Computed values

[r²SCAN] GdPt2Sn in P63/mmc, No. 194, (10-12) surface: electron work function = 3.84 eV
[r²SCAN] Sc5ZrCu4 in P4/mmm, No. 123: K0 = 87 GPa
[r²SCAN+rVV10] NaNbO2F2 in P21/c, No. 14: ρ = 3.99 g/cc, formation energy with respect to competing phases = -19 meV per atom, cohesion energy = 5.67 eV atom⁻¹
[HSE06+D3] Cd(NO3)(OH)·H2O in Pbca: mean atomic volume = 10.5 Å³/atom [observed: volume = 10.44 Å³/atom (diffraction)]
[the study of adsorption in HSE06+D4 (starting from r²SCAN+rVV10's structures)] Sn5O6 in P21/c, No. 14, (100) surface, slab: large: CO adsorption energy (HSE06+D4) = -0.28 eV
[r²SCAN] Zr3TiN4 in R-3m, No. 166, S_i center (remark: with the framework broken): binding energy of an extra sulfur atom to the host lattice = -4.44 eV
[r²SCAN+rVV10] Sr2MgWO6 in P21/c, (010) surface (remark: about 1.0 eV less on a face of like energy): VBM depth below vacuum (semi-local functional) = 6.64 eV, E_vac − E_CBM (semilocal DFT) = 3.18 eV
[r²SCAN] silicon monotelluride in Cmc21, No. 36, (010) surface: surface energy γ = 0.05 J/m^2
[r²SCAN+U] huntite-type neodymium iron borate (remark: 4f moments left out): maximum on-site magnetic moment = 4.03 μB, magnetisation μ0M = 0.00 T, E(lowest non-FM order) − E(FM) = -20 meV per magnetic atom
[HSE06 with spin-orbit coupling where it matters, at 300 K] monocalcium dialuminate in C2/c, No. 15: conduction-band DOS effective mass from HSE06 = 0.43 mₑ
[r²SCAN] NdAu2Sn in P63/mmc (remark: 4f moments left out): net magnetization = 0.00 μB/atom
[GGA-PBEsol] Ga2AlN3 in Imm2, No. 44, (010) surface: surface energy γ = 1.95 J/m^2
[r²SCAN] TiTa4Re11 in Pm-3m: E_form = -0.21 eV atom⁻¹
[r²SCAN] Mg2PtGe in P63/mmc, No. 194, (0001) surface: surface energy γ = 0.91 J/m^2
[r²SCAN] Gd4Ni3C5 in C2/m: E_form = -0.36 eV atom⁻¹
[r²SCAN] D019 Fe3Sn in P63/mmc, (11-20) surface: surface energy γ = 1.44 J/m^2